When CrWOs6 (P-3m1) is calculated with MACE-MPA-0 (machine-learned potential), the atomic volume is 14.2 Å³/atom. When Pb8SeSTe6 (P-1) is calculated with r2SCAN, the atomic volume is 33.0 Å³/atom. When Pb$_{4}$S$_{5}$Sn (C2/m, No. 12) is calculated with r2SCAN, the atomic volume is 26.2 Å³/atom. We ran r2SCAN+rVV10 on Au$_{2}$Ni$_{4}$Sn$_{7}$ (C2/m, No. 12) and found that its atomic volume is 19.0 Å³/atom. We ran r2SCAN on ordered Cd$_{0.75}$Hg$_{0.25}$Sn$_{0.5}$Si$_{0.5}$P$_{2}$ (C2, No. 5) and found that its atomic volume is 23.4 Å³/atom. We ran r2SCAN+rVV10 on Al$_{3}$HfNiRh$_{2}$Zr$_{2}$ (Amm2, No. 38) and found that its atomic volume is 16.5 Å³/atom. When CsIO$_{4}$ (I4$_{1}$/amd, No. 141) is calculated with MACE-MPA-0 (machine-learned potential), the atomic volume is 25.2 Å³/atom. When CsIO4 (Pnma) is measured, the volume is 21.20 Å³/atom (diffraction). When IrZr$_{2}$ (I4/mcm, No. 140) is calculated with r2SCAN, the atomic volume is 20.4 Å³/atom.